Computed values

formula & symmetry & case & theory & volume per atom [Å³ per atom] & experiment \\
\hline
Ga$_{2}$Cr & P6/mmm & - & HSE06 & 16.6 & - \\
HgPb$_{3}$SeTe$_{3}$ & Amm2 & - & SCAN & 33.4 & - \\
WNb2Mo3 & Amm2 & - & HSE12s & 16.1 & - \\
Bi$_{2}$Cu$_{2}$O$_{2}$SSe & P4mm & - & LDA & 16.2 & - \\
SnLa$_{3}$O & Pm$\bar{3}$m & - & HSE06 & 25.7 & - \\
GaTaO4 & Cmmm & +2% uniaxial strain along [100] & PET-MAD-S 1.6 (machine-learned potential) & 11.0 & - \\
Zn$_{3}$Ag$_{3}$Pd$_{2}$CoSc$_{3}$ & Imm2 & - & r2SCAN & 16.3 & - \\
AlZnRh$_{2}$ & Fm$\bar{3}$m & - & PET-OMat-S (machine-learned potential) & 13.6 & - \\
Ba$_{3}$As$_{2}$Sb & P$\bar{6}$2m & - & PBEsol & 37.1 & - \\
ordered BeZnTe$_{0.5}$S$_{1.5}$ & Cm & - & r2SCAN & 18.8 & - \\
MgCd3S4 & P-43m & - & AM05 & 24.4 & - \\
PdPtNi$_{2}$V$_{2}$ & Pmm2 & - & AM05 & 12.5 & - \\
InSc$_{2}$YN$_{4}$ & I4/mmm & - & r2SCAN & 12.7 & - \\
Ga2Al2N3P & Cmm2 & - & MS0 & 12.9 & - \\
AlCuO$_{2}$ & I$\bar{4}$2d & - & vdW-DF2 & 11.9 & AlCuO2 (R-3m): volume 10.04 Å³/atom (diffraction) \\
HfZnN$_{2}$ & P3m1 & pressurized to 10 GPa & PBEsol & 11.4 & - \\